[PBEsol] C1 Nb1 Ru1 V1 [P-6m2, no. 187]: heat of formation = -0.36 eV atom⁻¹
[PET-MAD-S 1.6 (machine-learned potential)] C3 Ti2 V1 [I4/mmm, no. 139]: heat of formation = -0.89 eV atom⁻¹
[PBEsol] zinc-blende magnesium selenide [F-43m, no. 216]: heat of formation = -1.21 eV atom⁻¹ [experiment: MgSe (rocksalt, Fm-3m): formation enthalpy = -272.3 kJ/mol (298 K)]
[PBE] Nb1 Pt1 Ru1 Ti1 [P4mm, no. 99] (remark: doubtful: it includes the strain energy of another functional's geometry): heat of formation = -0.59 eV atom⁻¹
[SevenNet-l3i5 (machine-learned potential)] AgCuSn3 [P3m1]: heat of formation = 0.08 eV atom⁻¹
[r2SCAN] B2 RuAl [Pm-3m]: heat of formation = -0.72 eV atom⁻¹ [experiment: formation enthalpy = -120 kJ/mol]
[PBEsol] Cu1 Ru2 Ti1 [P4/mmm, no. 123]: heat of formation = -0.17 eV atom⁻¹
[LDA] CuTlSe2 [I-42d] (remark: doubtful: it includes the strain energy of another functional's geometry): heat of formation = -0.19 eV atom⁻¹ [experiment: formation enthalpy = -97.91 kJ/mol (298 K, EMF with Cu4RbCl3I2 solid electrolyte)]
[LAK] B2 LiMg [Pm-3m]: heat of formation = -0.05 eV atom⁻¹
[r2SCAN] C2 Si1 Ta1 [R3m, no. 160]: heat of formation = -0.02 eV atom⁻¹
[vdW-DF-C09] Al1 Ga1 N2 [I-42d, no. 122] (remark: doubtful: it includes the strain energy of another functional's geometry): heat of formation = -1.24 eV atom⁻¹
[WC] C1 N1 Ru1 Ta1 [P3m1, no. 156]: heat of formation = 0.06 eV atom⁻¹
[MACE-MPA-0 (machine-learned potential)] MgSb2 [I4/mcm]: heat of formation = -0.03 eV atom⁻¹
[r2SCAN] Al2 C2 Sn1 [P-3m1, no. 164]: heat of formation = 0.34 eV atom⁻¹
[PBEsol] C2 Mo1 Ta1 [P-3m1, no. 164]: heat of formation = -0.13 eV atom⁻¹
[PET-OMAD-S (machine-learned potential)] Au5 Nb3 [Im-3m, no. 229]: heat of formation = 0.09 eV atom⁻¹